Computed values

| compound | symmetry | case | functional | remark | result | expt. |
|---|---|---|---|---|---|---|
| MoN<sub>3</sub>V<sub>2</sub> | No. 71 | - | DFT (PBE) | - | density of states N(E) averaged over approximately E<sub>F</sub> ± 0.2 eV 0.849 states/eV per atom | - |
| AgCrS<sub>4</sub>Sn | No. 10 | - | PET-OMat-S (machine-learned potential) | - | min. optical phonon freq. at Γ (imag. as negative) 28.79 cm-1 | - |
| CSTa<sub>2</sub> | No. 166 | -3.6% (10-10) biaxial strain | PET-OMAD-S (machine-learned potential) | - | total energy per atom referenced to zero strain 35.71 meV atom⁻¹; avg. in-plane stress (+ = tension) -11.72 GPa | - |
| NbO<sub>6</sub>Pb<sub>2</sub>Sc | No. 123 | cell parameters taken from LuPb<sub>2</sub>NbO<sub>6</sub> | DFT (r2SCAN) | - | average distance from each atom to its closest neighbor 2.183 Å; average of the 6 shortest interatomic distances from the Sc site 2.114 Å | - |
| Co3Rh | P-6m2 | - | WC | - | magnetization M 1.38 μB/atom | - |
| InPd<sub>2</sub>Sr<sub>2</sub> | No. 15 | +1.5% (100) biaxial strain | DFT (PBEsol) | - | density of states N(E) averaged over approximately E<sub>F</sub> ± 0.2 eV 0.439 states/eV per atom; total energy per atom referenced to zero strain 2.835 meV atom⁻¹; avg. in-plane stress (+ = tension) 1.207 GPa | - |
| Si<sub>2</sub>VZr | No. 26 | - | PET-OMAD-S (machine-learned potential) | - | min. optical phonon freq. at Γ (imag. as negative) 142.2 cm-1 | - |
| ordered Zr<sub>0.5</sub>Ti<sub>0.5</sub>Cu | No. 8 | ε_[001] = -0.5%, uniaxial | DFT (PBEsol) | - | a 8.804 Å; b lattice parameter 6.346 Å; cell length c 7.272 Å; density 7.218 g/cm^3; average distance from each atom to its closest neighbor 2.616 Å; shortest center-to-vertex distance in the Ti coordination polyhedron 2.561 Å | - |
| HfPtS<sub>2</sub>Se<sub>2</sub> | No. 6 | sheared by +2.25% between the [010] and [100] axes | DFT (PBEsol) | - | electron effective mass m* 0.49 m_e | - |
| HfN<sub>5</sub>Ti<sub>2</sub>V<sub>2</sub> | No. 166 | ε_[0001] = +0.8%, uniaxial | DFT (r2SCAN) | - | a 3.021 Å; cell length c 36.60 Å; density 7.684 g/cm^3; average distance from each atom to its closest neighbor 2.114 Å; shortest center-to-vertex distance in the Hf coordination polyhedron 2.180 Å; largest Hf–ligand distance in the first coordination shell 2.180 Å | - |
| cubic O<sub>3</sub>SrTi | - | +4.5% (001) biaxial strain | DFT (PBE) | - | min. optical phonon freq. at Γ (imag. as negative) -305.7 cm-1; mean high-frequency relative permittivity 6.434 | unstrained O3SrTi (perovskite, Pm-3m): electronic permittivity 5.2 |
| ordered WSe<sub>0.25</sub>Te<sub>1.75</sub> | No. 156 | - | vdW-DF-cx | doubtful: it includes the strain energy of another functional's geometry | formation energy -0.09 eV/atom | - |
| O<sub>2</sub>Rb<sub>2</sub>Sn | No. 19 | -1% (001) biaxial strain | DFT (PBE) | without LO-TO splitting | highest optical phonon frequency at Γ 571 cm-1 | - |
| BaCaHf<sub>2</sub>O<sub>6</sub> | No. 123 | - | DFT (PBE) | - | volume per atom 14.3 Å³/atom | - |
| NiPdPtRu | No. 47 | - | optB86b-vdW | - | formation energy 0.13 eV/atom | - |
| ordered NbAs<sub>0.75</sub>P<sub>0.25</sub> | No. 1 | P1 configuration, 50% heteroatomic pairs | vdW-DF-cx | - | calculated band gap 0.00 eV | - |
| L10 FePt | - | -0.5% (001) biaxial strain | DFT-LDA | - | min. optical phonon freq. at Γ (imag. as negative) 169.6 cm-1 | - |
| CdO<sub>3</sub>Sn | No. 155 | +3% (0001) biaxial strain | MACE-MPA-0 (machine-learned potential) | - | min. optical phonon freq. at Γ (imag. as negative) 69.17 cm-1 | - |
| Al<sub>2</sub>Ru | No. 139 | under an applied pressure of 20 GPa | PET-OMat-S (machine-learned potential) | without LO-TO splitting | highest optical phonon frequency at Γ 491 cm-1 | - |
| ordered Sc<sub>0.8</sub>In<sub>0.2</sub>N | No. 166 | +1% (0001) biaxial strain | DFT (r2SCAN) | - | a 3.250 Å; cell length c 38.98 Å; density 5.094 g/cm^3; average distance from each atom to its closest neighbor 2.273 Å; shortest center-to-vertex distance in the In coordination polyhedron 2.322 Å; largest In–ligand distance in the first coordination shell 2.322 Å | - |
| calcite-type manganese(II) carbonate | - | -1% (10-10) biaxial strain | DFT (r2SCAN) | - | largest local magnetic moment (spin contribution) 4.557 Bohr magnetons; total energy per atom referenced to zero strain 1.083 meV atom⁻¹; avg. in-plane stress (+ = tension) -1.843 GPa | unstrained MnCO3 (calcite, R-3c): ordered moment 5 μB (for Mn) |
| SrCeO3 | P3m1 | +2.4% biaxial strain in the (0001) plane | DFT (r2SCAN) | - | total energy per atom referenced to zero strain 11.79 meV atom⁻¹; avg. in-plane stress (+ = tension) 5.157 GPa | - |
| Ba2CoWO6 | Fm-3m | -0.75% biaxial strain in the (001) plane | DFT (PBEsol) | - | density of states N(E) averaged over approximately E<sub>F</sub> ± 0.2 eV 0.455 states/eV per atom; spin polarization around the Fermi energy -99.75 %; largest local magnetic moment (spin contribution) 2.586 Bohr magnetons; total energy per atom referenced to zero strain 0.867 meV atom⁻¹; avg. in-plane stress (+ = tension) -1.419 GPa | Ba2CoWO6 (Fm-3m): ordered moment 2 μB (for Co, at 2 K, by neutron diffraction, on a powder) |
| BrCl<sub>5</sub>Cs<sub>2</sub>Sn<sub>2</sub> | No. 139 | - | HSE06@PBE | - | calculated minimum direct energy gap 1.117 eV | - |